DFT results

HSE run on Au1 Cl1 I1 in I4̄2d, no. 122 finished: theoretical minimum direct energy gap = 1.11 eV
r²SCAN run on Bi1 O4 Tl5 in P1, no. 1 finished: theoretical minimum direct energy gap = 0.87 eV
r2SCANh run on Cu1 Pr1 Se2 in P2₁/c, no. 14 (remark: 4f levels left out) finished: theoretical minimum direct energy gap = 1.66 eV
PBE+U run on Mn1 O4 Te1 in P2₁/c, no. 14 finished: theoretical minimum direct energy gap = 0.53 eV
HSE run on Y2SeS2 in Pnma finished: theoretical minimum direct energy gap = 1.34 eV
HSE run on Cu2 F5 H4 N1 in Cc, no. 9 finished: theoretical minimum direct energy gap = 4.72 eV, mass per unit volume = 3.18 g/cm³
HSE run on Mg(BF4)2 in P-3m1 finished: theoretical minimum direct energy gap = 10.32 eV
HSE run on LiMg2AgC6 in Cm finished: theoretical minimum direct energy gap = 3.71 eV
HSE run on CaAlSiN₃ (calcium aluminum silicon nitride) in P2₁, no. 4 finished: theoretical minimum direct energy gap = 4.77 eV [expt.: CaAlSiN3 (alloy, Cmc21): band gap = 5.0 eV]
PBE0 run on KBrF₆ (potassium hexafluorobromate(V)) in R3̄m, no. 166 finished: theoretical minimum direct energy gap = 6.04 eV, mass per unit volume = 2.98 g/cm³, energy above the convex hull of competing phases = -19 meV per atom
HSE run on As2 O6 Pb1 in P3̄1m, no. 162 finished: theoretical minimum direct energy gap = 4.39 eV, mass per unit volume = 6.59 g/cm³, energy above the convex hull of competing phases = -62 meV per atom [expt.: density = 6.42 g/cm³ (288 K)]
HSE run on CdTe in P-3m1 finished: theoretical minimum direct energy gap = 1.59 eV [expt.: CdTe (sphalerite, F-43m): band gap = 1.5 eV (at Γ)]
HSE run on S1 Se1 Y1 in P2₁/c, no. 14 finished: theoretical minimum direct energy gap = 1.75 eV
HSE run on elpasolite Rb₂NaLuF₆ finished: theoretical minimum direct energy gap = 8.66 eV
r²SCAN run on NaMnF₃ (sodium trifluoromanganate) in R3, no. 146 finished: theoretical minimum direct energy gap = 2.65 eV
PBE0 run on BeCO₃ (beryllium carbonate) in Pna2₁, no. 33 finished: theoretical minimum direct energy gap = 8.98 eV, mass per unit volume = 2.16 g/cm³, energy above the convex hull of competing phases = 41 meV per atom
HSE run on F6 Mo1 Sc1 in Fm3̄m, no. 225 finished: theoretical minimum direct energy gap = 4.08 eV
r2SCANh run on Cs2PbPdCl6 in Fm-3m finished: theoretical minimum direct energy gap = 1.59 eV, mass per unit volume = 4.33 g/cm³
HSE run on CoPS in P213 finished: theoretical minimum direct energy gap = 2.46 eV
HSE run on GeAs (germanium monoarsenide) in P6₃mc, no. 186 finished: theoretical minimum direct energy gap = 0.69 eV [expt.: GeAs (monoclinic layered, C2/m): band gap = 0.8 eV (single crystal, 77 K, scanning tunnelling spectroscopy)]
r2SCAN+rVV10 run on H4POCl in Cm finished: theoretical minimum direct energy gap = 4.03 eV
HSE run on calcite-type indium(III) borate finished: theoretical minimum direct energy gap = 5.28 eV
HSE run on Be₃N₂ (triberyllium dinitride) in R3m, no. 160 finished: theoretical minimum direct energy gap = 5.13 eV [expt.: Be3N2 (Ia-3): band gap = 3.8 eV (film, ellipsometry)]
HSE run on Ag1 Na1 O1 in I4/mmm, no. 139 finished: theoretical minimum direct energy gap = 2.65 eV